Simulation summary

At the DFT-LDA level, rock-salt lithium hydride shows a volume of 7.5 Å³ per atom. In experiments on LiH (Fm-3m), the volume is 8.16 Å³/atom (diffraction).
At the SevenNet-l3i5 (machine-learned potential) level, orthorhombic HfO8Si3 (Fmm2) shows a volume of 20.7 Å³ per atom.
At the DFT (PBE) level, Cu5Co3 (P-6m2) shows a volume of 12.6 Å³ per atom.
According to DFT (PBE), rhombohedral ordered Mg0.625Zn0.375Se (R3m) has a volume of 20.6 Å³ per atom.